First-principles data

[SCAN0] Ga2AlSb3 [I-4m2]: calculated smallest direct gap = 1.564 eV
[HSE06] SiO2 (silica) [Cc, No. 9], +1.6% biaxial strain in (010), no Poisson relaxation: calculated smallest direct gap = 7.435 eV [experimental value: unstrained SiO2 (P42/mnm): optical gap 8.75 eV (single crystal, 290 K, optical absorption threshold)]